Computed values

Q: What does DFT (PBEsol) give for cubic CaTiO3?
A: The m_e* is 0.53 mₑ.

In experiments on Si (Fd-3m), the electron mass is 0.26 mₑ (a conductivity mass).
Q: What does GFN1-xTB (tight binding) give for open-framework Si (Si24) (Cmcm)?
A: The m_e* is 0.41 mₑ.

Q: What does rev-vdW-DF2 give for PbSc4Te7 (#164)?
A: The m_e* is 0.75 mₑ.

Task: estimate the DFT (PBEsol) result for YAlO3 (#74) (-0.75% [001] uniaxial strain).
Answer: m_e* 0.77 mₑ